GGA-PBEsol run on ScCo4Zn [No. 216] finished: lowest zone-center optical phonon frequency (negative if imaginary) = 136.8 cm⁻¹
r2SCAN meta-GGA run on MgSn2S2Se [No. 139] finished: hole eff. mass (directional harmonic avg.) = 0.200 mₑ, median energy of optical transitions = 3.183 eV
PET-OMat-S (machine-learned potential) run on BaMoO4 (barium molybdate) [No. 63] finished: bulk modulus B0 = 35 GPa [measured: BaMoO4 (scheelite, I41/a): bulk modulus 56 GPa (high-pressure synchrotron powder X-ray diffraction)]
HSE06+D3(BJ) run on VCl2 (vanadium(II) chloride) [No. 12], +1.5% shear deformation between [010] and [001] finished: max. Γ phonon freq. (computed cell) = 324.4 cm⁻¹, highest spin magnetic moment among all atomic sites = 2.596 μ_B, E(ε) − E(0) = 0.142 meV per atom, tangential stress = 0.147 GPa
TPSS run on SrAgAsO4 [No. 63] (remark: doubtful: it includes the strain energy of another functional's geometry) finished: formation energy per atom = -1.6 eV per atom
HSE06 hybrid DFT run on Fr2LaInI6 [Fm-3m] finished: calculated minimum direct band gap = 3.209 eV
SevenNet-l3i5 (machine-learned potential) run on TiNb2CN2 [No. 8] finished: G_VRH = 119.8 GPa, Hill Young's modulus EH = 311.8 GPa, Poisson's ratio (Voigt–Reuss–Hill average) = 0.301, polycrystalline longitudinal sound velocity = 7.854 km/s, aggregate shear-wave velocity VS = 4.191 km/s, θD from the mean sound velocity = 624.8 K
r2SCAN meta-GGA run on Al7As3Sb4 [No. 160] finished: CBM effective mass = 0.18 mₑ
vdW-DF2 run on CoNi5 [No. 65], in the unit cell of CoCu5 finished: net magnetization = 0.8 μB per atom
DFT-LDA run on CaNi3Al2 [No. 191] finished: density of states N(E) averaged over approximately EF ± 0.4 eV = 0.441 states/eV per atom
r2SCAN+SOC run on NiPt5Cu4Ga2 [No. 12], under an applied pressure of 12 GPa finished: calculated electronic band gap = 0.0 eV
BLYP run on NiAg2Si [I4/mmm] finished: formation energy per atom = 0.3 eV per atom
rVV10 run on TaNbCTe2 [No. 12] (remark: without LO-TO splitting) finished: maximum zone-center phonon frequency (no LO-TO splitting) = 549 cm⁻¹
GGA-PBEsol run on FeNi7 [No. 225] finished: formation energy per atom = 0.0 eV per atom
HSE06 hybrid DFT run on CoCuSn2 [P-3m1] finished: lowest zone-center optical phonon frequency (negative if imaginary) = 132.4 cm⁻¹
HSE06 hybrid DFT run on stannite CuZn2InS4 [I-42m], +2.4% uniaxial strain along [110], other dimensions held (remark: without LO-TO splitting) finished: maximum zone-center phonon frequency (no LO-TO splitting) = 326 cm⁻¹
r2SCAN+D3(BJ) run on CaBiAsO6 [No. 149] finished: hole eff. mass (directional harmonic avg.) = 3.822 mₑ
r2SCAN meta-GGA run on anatase TiO2 [I41/amd], -0.75% uniaxial strain along [100] (remark: without LO-TO splitting) finished: maximum zone-center phonon frequency (no LO-TO splitting) = 643 cm⁻¹ [measured: unstrained TiO2 (anatase, I41/amd): highest zone-centre phonon 639 cm⁻¹ (powder, Raman)]
r2SCAN meta-GGA run on LiYS2 [No. 141], biaxially strained by +1.6% in the (001) plane, cell otherwise fixed finished: E(ε) − E(0) = 5.935 meV per atom, direction-averaged in-plane stress σip (positive for tension) = 2.756 GPa
MACE-MPA-0+D3(BJ) (machine-learned potential) run on In2TeSe [No. 160] finished: V/N = 33 A^3/atom
HSE06+D3 run on Cu2TeBr6 [No. 148], +1.2% uniaxial strain parallel to [1-100] finished: calculated electronic band gap = 2.5 eV
HSE06 hybrid DFT run on Hg2GeTe4 [I-4] finished: formation energy per atom = -0.2 eV per atom
GGA-PBEsol run on MgYScAl [No. 216] finished: density of states N(E) averaged over approximately EF ± 0.2 eV = 0.638 states/eV per atom, mean Fermi velocity ⟨vF⟩ = 3.156 10⁵ m/s, G_VRH = 39.92 GPa, Hill Young's modulus EH = 98.67 GPa, C11 = 86.00 GPa, C12 = 50.39 GPa
GGA-PBEsol run on CuGaSe2 (copper gallium diselenide) [No. 166] finished: formation energy per atom = -0.2 eV per atom [measured: CuGaSe2 (I-42d): formation enthalpy -316.6 kJ/mol]
DSH+SOC run on AlGeO3 [No. 162] finished: calculated minimum direct band gap = 6.700 eV
PET-OMAD-S (machine-learned potential) run on MgZnGe [No. 216] finished: polycrystalline longitudinal sound velocity = 4.192 km/s, aggregate shear-wave velocity VS = 2.121 km/s, θD from the mean sound velocity = 267.9 K
DFT-LDA run on Al3BP3As [No. 25] finished: V/N = 18 A^3/atom
GGA-PBEsol run on KCaBiI6 [No. 149] finished: C13 = 6.98 GPa, C33 = 9.99 GPa, C44 = 3.80 GPa, Poisson's ratio (Voigt–Reuss–Hill average) = 0.343, polycrystalline longitudinal sound velocity = 1.868 km/s, aggregate shear-wave velocity VS = 0.914 km/s
SevenNet-l3i5 (machine-learned potential) run on AgAuCdGeTe4 [No. 82] finished: V/N = 33 A^3/atom
GGA-PBEsol run on eta-AuSn4 [No. 68], -1.5% uniaxial strain parallel to [100] (remark: without LO-TO splitting) finished: maximum zone-center phonon frequency (no LO-TO splitting) = 142 cm⁻¹
LDA (VWN) run on MnGaSn [No. 107], +0.5% (001) biaxial strain finished: density of states N(E) averaged over approximately EF ± 0.4 eV = 0.741 states/eV per atom, highest spin magnetic moment among all atomic sites = 3.149 μ_B
GGA-PBEsol run on SnCd2Te3 [No. 40] finished: V/N = 28 A^3/atom